DFT results

Task: estimate the HSE06 result for SnSi4Ge5 (space group I-4m2) (-3.6% biaxial strain in the (001) plane, other dimensions held) (remark: doubtful: the step to a band edge, which was taken from another method's bands, may not hold here).
Answer: calculated min. direct gap 0.826 eV

Task: estimate the PET-OMAD-S (machine-learned potential) result for a nanosheet of SnSb₂S₂Te₂ (biaxial strain ε∥ = -0.5%) (remark: without LO-TO splitting).
Answer: highest Γ-point phonon frequency 239 cm^-1

Q: What does GFN1-xTB (tight binding) give for ordered Sn₀.₃₇₅Si₀.₁₂₅Ge₀.₅ (space group R3) (ε_biax = +2% in the (0001) plane, all other strains zero)?
A: The E(ε) − E(0) is 5.207 meV atom⁻¹ and the average of the two in-plane principal stresses (tension taken as positive) is 1.719 GPa.

Task: estimate the rSCAN result for Sn₃SO₆ (space group Cmcm) (P = 2 GPa) (remark: doubtful).
Answer: conduction-band effective mass 1.26 m₀

As measured, CrSBr (Pmmn) has an ordered moment of 3.09 μB (for Cr, at 1.8 K, by neutron diffraction, on a powder).
Task: estimate the vdW-DF-cx result for CrSBr (chromium sulfide bromide) (space group Pmmn).
Answer: maximum spin magnetic moment on a single atom 2.871 μ_B

Task: estimate the PBEsol result for SnGeSiN₄ (space group Cm) (-1% (001) biaxial strain).
Answer: cell length a 10.10 Å, b 5.879 Å, lattice parameter c 5.902 Å, mass density 6.356 g/cm^3, nearest-neighbor distance averaged over all atoms 1.892 Å and shortest center-to-vertex distance in the N coordination polyhedron 1.779 Å

Task: estimate the PBEsol result for AuTe₂I (space group Pmma) (ε_biax = +3% in the (010) plane, all other strains zero) (remark: doubtful).
Answer: near-Fermi-level density of states (DOS, window half-width ≈ 0.2 eV) 0.120 states/eV per atom

Q: What does r²SCAN give for intermetallic SrTiNi₂Zn (space group Amm2) (+2% (001) biaxial strain)?
A: The cell length a is 3.301 Å, the b is 3.847 Å, the lattice parameter c is 14.76 Å, the mass density is 5.640 g/cm^3, the nearest-neighbor distance averaged over all atoms is 2.484 Å and the shortest center-to-vertex distance in the Sr coordination polyhedron is 3.022 Å.

Q: What does PBEsol give for B2 TiNi (space group Pm-3m)?
A: The near-Fermi-level density of states (DOS, window half-width ≈ 0.2 eV) is 1.374 states/eV per atom and the Fermi velocity averaged over the Fermi surface is 3.453 10⁵ m/s.

Experiment gives unstrained SrTe (Fm-3m) a smallest direct gap of 3.6 eV (optical spectroscopy).
Task: estimate the GW (G₀W₀@PBE) result for rock-salt SrTe (space group Fm-3m) (+2.4% uniaxial strain along [001]).
Answer: calculated bandgap 2.98 eV

Q: What does MEAM (force field) give for intermetallic CoCu (space group P3̄m1)?
A: The incompressibility is 178 GPa.

Q: What does PBE+U give for Ba₂EuGe₂ (barium europium germanide) (space group P4₃2₁2)?
A: The total magnetic moment per atom is 0.00 μB/atom.

Task: estimate the PET-MAD-S 1.6+D3(BJ) (machine-learned potential) result for ordered InP₀.₈As₀.₂ (space group I4̄m2) (+0.75% (001) biaxial strain).
Answer: E(ε) − E(0) 0.697 meV atom⁻¹ and average of the two in-plane principal stresses (tension taken as positive) 0.570 GPa

In experiments on Cr (Im-3m), the volume is 11.99 Å³/atom (diffraction).
Task: estimate the RPBE result for Cr (space group Im-3m).
Answer: average volume per atom 11.7 Å^3/atom

Q: What does HSE06@PBE give for YInAlGaO₆ (space group R3) (+1% (0001) biaxial strain)?
A: The calculated bandgap is 4.32 eV.

Q: What does PBEsol give for Te (tellurium) (space group Pm3̄m)?
A: The near-Fermi-level density of states (DOS, window half-width ≈ 0.2 eV) is 0.573 states/eV per atom, the Fermi velocity averaged over the Fermi surface is 15.54 10⁵ m/s and the E − E(P3221) is 20.01 meV atom⁻¹.

Task: estimate the PBEsol result for HfTiSO (space group P3m1).
Answer: mass density 8.777 g/cm^3, nearest-neighbor distance averaged over all atoms 2.317 Å, cell length a 3.090 Å, lattice parameter c 6.277 Å and ⟨dNN⟩ (Ti site, 6-fold coordination) 2.331 Å

Q: What does PBEsol give for intermetallic Sr₂Pt₅Zn₅ (space group Amm2)?
A: The average volume per atom is 17.9 Å^3/atom.

Task: estimate the PBEsol result for ordered Ta₀.₅Nb₀.₅Co₂ (space group P6̄m2) (ε_biax = +2.4% in the (0001) plane, all other strains zero).
Answer: near-Fermi-level density of states (DOS, window half-width ≈ 0.4 eV) 1.434 states/eV per atom, near-EF spin polarization -11.94 %, E(ε) − E(0) 21.10 meV atom⁻¹ and average of the two in-plane principal stresses (tension taken as positive) 12.30 GPa

Q: What does SevenNet-0 (machine-learned potential) give for ordered In₀.₂₅Sc₀.₃₇₅Al₀.₃₇₅N (space group Cm)?
A: The Voigt–Reuss–Hill shear modulus is 61.61 GPa, the Young's modulus (Voigt–Reuss–Hill average) is 163.2 GPa, the Poisson's ratio from the Hill-averaged bulk and shear moduli is 0.325, the longitudinal wave speed cL in a polycrystal is 7.405 km/s, the shear sound speed (polycrystalline) is 3.773 km/s and the elastic-constant Debye temperature TD is 530.3 K.

Task: estimate the PBEsol result for TiNb (space group Cmmm) (+2% biaxial strain in the (010) plane).
Answer: near-Fermi-level density of states (DOS, window half-width ≈ 0.2 eV) 1.796 states/eV per atom, Fermi velocity averaged over the Fermi surface 3.460 10⁵ m/s, E(ε) − E(0) 7.192 meV atom⁻¹ and average of the two in-plane principal stresses (tension taken as positive) 3.319 GPa

Task: estimate the r²SCAN result for ordered HfSn₀.₅Si₀.₅O₄ (space group I4̄m2) (remark: doubtful: two programs disagree under PBEsol).
Answer: static k value 39.6

Q: What does PBE0@PBE give for Cd₂ZnTe₃ (cadmium zinc telluride) (space group Cmc2₁) (ε_biax = +2% in the (010) plane, all other strains zero)?
A: The calculated min. direct gap is 2.081 eV.

Task: estimate the PET-OMat-S (machine-learned potential) result for ordered TiPtSi₀.₅Ge₀.₅ (space group P4̄m2) (+1.6% (001) biaxial strain).
Answer: E(ε) − E(0) 5.251 meV atom⁻¹ and average of the two in-plane principal stresses (tension taken as positive) 3.010 GPa